According to RPBE, Co2Al5 [P63/mmc] has a longitudinal wave velocity v_l of 7.35 km/s, a shear sound velocity of 4.36 km/s and a Debye temperature of 594 K. When it is measured, the Debye temperature is 601 K (single crystal, calorimetric, relaxation calorimetry). According to BEEF-vdW, hexagonal close-packed Zn has a longitudinal wave velocity v_l of 3.72 km/s, a shear sound velocity of 2.19 km/s and a Debye temperature of 269 K. In experiments on it, the longitudinal speed of sound is 4.21 km/s (298 K), the transverse speed of sound is 2.35 km/s (hcp) and the Debye temperature is 234 K (hexagonal, mean value). At the SCAN level, Mo2BC [Cmcm, no. 63] shows a longitudinal wave velocity v_l of 8.30 km/s, a shear sound velocity of 4.73 km/s and a Debye temperature of 718 K. In the lab, it shows a Debye temperature of 529 K (orthorhombic, polycrystal, calorimetric, computed per mole of Mo atoms, not per all atoms). According to BLYP, Nb3Ir [Pm-3n, no. 223] has a longitudinal wave velocity v_l of 5.38 km/s, a shear sound velocity of 2.82 km/s and a Debye temperature of 355 K. In experiments on it, the Debye temperature is 377 K (calorimetric, specific heat). According to OFR2, α-Sb2Te3 has a longitudinal wave velocity v_l of 2.56 km/s, a shear sound velocity of 1.53 km/s and a Debye temperature of 149 K. In experiments on Sb2Te3 (R-3m), the longitudinal speed of sound is 2900 m/s (bulk reference value), the transverse speed of sound is 1.75 km/s (polycrystal, 300 K, resonant ultrasound) and the Debye temperature is 157 K. According to revPBE+D3, bcc Na has a longitudinal wave velocity v_l of 3.44 km/s, a shear sound velocity of 1.75 km/s and a Debye temperature of 168 K. In the lab, Na (Im-3m) shows a longitudinal speed of sound of 3200 m/s (bcc), a transverse speed of sound of 1.7 km/s (293 K) and a Debye temperature of 159 K (calorimetric, specific heat). According to PBE+D3, Ag [Fm-3m, no. 225] has a longitudinal wave velocity v_l of 3.87 km/s, a shear sound velocity of 1.82 km/s and a Debye temperature of 234 K. Measurements on it find a longitudinal speed of sound of 3704 m/s, or 3.704 km/s (293 K), a transverse speed of sound of 1.61 km/s (polycrystal, 295 K) and a Debye temperature of 215 K (representative value). According to revPBE+D3, delta-HfN has a longitudinal wave velocity v_l of 5.97 km/s, a shear sound velocity of 3.43 km/s and a Debye temperature of 495 K. Experiment gives it a Debye temperature of 291 K (NaCl type, 298 K, diffraction, X-ray Debye-Waller factors).